formula	space group	case	method	remark	result	measured
Mn2Co3Ni3	P4mm	-	DFT-HSE06	-	maximum local spin moment 3.872 μB	-
NaH$_{4}$AsO$_{5}$	#11	N-on-O substitution (N$_{\mathrm{O}}$) (next to 1 As and 3 H), with 5% nitrogen	r2SCAN+SOC	doubtful: the cells may differ in a second way, such as a distortion that only some of them made, so their differences needn't come from the stated change	maximum local spin moment 0.489 μB	-
ScZrRuCo	#99	(110) slab, t$_{film}$ = 9.0 Å	DFT-HSE06	doubtful	maximum local spin moment 1.643 μB	-
ilmenite-type sodium manganese trichloride	-	(10$\bar{1}$1) slab, t$_{film}$ = 21.6 Å	r2SCAN+rVV10	-	maximum local spin moment 4.582 μB	-
Li3IrO4	P-1	-	r2SCAN+D3(BJ)-ATM	-	maximum local spin moment 0.904 μB	-
europium(II) iodide	#62	(100) slab, t$_{film}$ = 12.1 Å	HISS	-	maximum local spin moment 6.985 μB	-
MnI$_{2}$O$_{6}$	#4	-	HLE17	not the ground state	maximum local spin moment 4.631 μB	ordered moment = 4.26 μB (for Mn, 1.6 K, neutron powder diffraction)
InNiO$_{3}$	#161	(11$\bar{2}$0) slab, t$_{film}$ = 7.8 Å	DFT-PBEsol	-	maximum local spin moment 0.879 μB	-
Cs$_{2}$LiFeCl$_{6}$	-	(110) surface slab, slab thickness of about 14 Å	DFT-PBEsol	not the ground state	maximum local spin moment 3.868 μB	-
Ho$_{2}$CF$_{2}$	#164	-	v2-sregTM	-	maximum local spin moment 3.897 μB	-
NaFeS2O8	C2/m	-	MS-PBEl	not the ground state	maximum local spin moment 4.175 μB	-
Rb2NaErF6	Fm-3m	-	PBEsol+SOC	doubtful	maximum local spin moment 2.783 μB; largest absolute orbital contribution to an atom's magnetic moment 4.435 μB	-
Ti$_{2}$ZrMoSe$_{8}$	#12	-	HSEsol	-	maximum local spin moment 1.771 μB	-
RbHoS2	R-3m	(11-20) surface, 4.0 Å film	DFT-PBEsol	not the ground state	maximum local spin moment 3.812 μB	-
CaMnOS	#36	(100) slab, t$_{film}$ = 7.5 Å	DFT-HSE06	not the ground state	maximum local spin moment 4.208 μB	-
LiNi2IO6	R3	-	DFT-r2SCAN	-	maximum local spin moment 1.575 μB	-
CsFeMo2O8	No. 147	-	DFT-PBEsol	not the ground state	maximum local spin moment 3.886 μB	-
β-RbCrCl3	C2/m	(100) surface, 18.0 Å film	AM05	not the ground state	maximum local spin moment 3.840 μB	-
Cs2TlVF6	-	(110) film, about 13 Å thick, with Br for the outermost F	DFT-PBEsol	-	maximum local spin moment 1.669 μB	-
Ba$_{2}$MnO$_{4}$	#139	(001) slab, t$_{film}$ = 13.1 Å	HSE03	not the ground state	maximum local spin moment 2.741 μB	-
La$_{2}$ZnRhO$_{6}$	#14	(010) slab, t$_{film}$ = 11.3 Å	DFT-HSE06	-	maximum local spin moment 0.604 μB	-
Tl$_{2}$ReCl$_{2}$Br$_{4}$	#12	(110) slab, t$_{film}$ = 17.2 Å	HISS	not the ground state	maximum local spin moment 2.187 μB	-
CaMn$_{2}$SnO$_{6}$	#146	-	DFT (LDA)	-	maximum local spin moment 4.609 μB	-
Ni$_{2}$PtF$_{8}$	-	(001) surface slab, about 8 Å thick, orientation given in the ordered crystal's axes, with hydrogen in place of the outermost fluorine	DFT-HSE06	-	maximum local spin moment 1.805 μB	-
In$_{2}$MnTeO$_{8}$	#65	-	DFT-r2SCAN	-	maximum local spin moment 2.642 μB	-
Cd$_{4}$Sn$_{8}$Zn$_{4}$O$_{15}$N	#8	-	optPBE-vdW	doubtful	maximum local spin moment 0.060 μB	-
Cs$_{2}$PdH$_{2}$	#58	neutral H monovacancy (V$_{\mathrm{H}}$), calculated in a cell of 30 atoms	DFT (LDA)	doubtful: the result may have an error that comes from the set-up or the analysis	maximum local spin moment 0.168 μB	-
Cs2IrF6	Fm-3m	-	DFT-r2SCAN	-	maximum local spin moment 0.571 μB	-
CsInVCl$_{6}$	#149	-	TASK	not the ground state	maximum local spin moment 2.733 μB	-
Ti$_{2}$ZrCoRh$_{2}$	#107	-	DFT-HSE06	doubtful	maximum local spin moment 1.752 μB	-
copper metasilicate	#51	Sn-on-Si substitution (Sn$_{\mathrm{Si}}$), 1-in-6 replacement	rVV10	not the ground state	maximum local spin moment 0.659 μB	-
CrSi2	Fddd	(010) surface, 9.5 Å film	DFT (LDA)	-	maximum local spin moment 0.941 μB	-